Calculated properties

When CoInPtSc in F-43m, cubic is calculated with rSCAN (remark: doubtful: it includes the strain energy of another functional's geometry), the E_f is -0.69 eV/atom.
We ran BLYP on SrIn2O4 in Fd-3m (remark: doubtful: it includes the strain energy of another functional's geometry) and found that its E_f is -2.00 eV/atom.
We ran SevenNet-0 (machine-learned potential) on Fe4Ga4SiGe in C2/m (remark: not the ground state) and found that its E_f is -0.28 eV/atom.
We ran SevenNet-0 (machine-learned potential) on cubic CsCdCl3 in Pm-3m and found that its E_f is -1.56 eV/atom. As measured, CsCdCl3 (6-layer polytype, P63/mmc) has a formation enthalpy of -873 kJ/mol, or -1.81 eV/atom (powder, 298.1 K, solution calorimetry).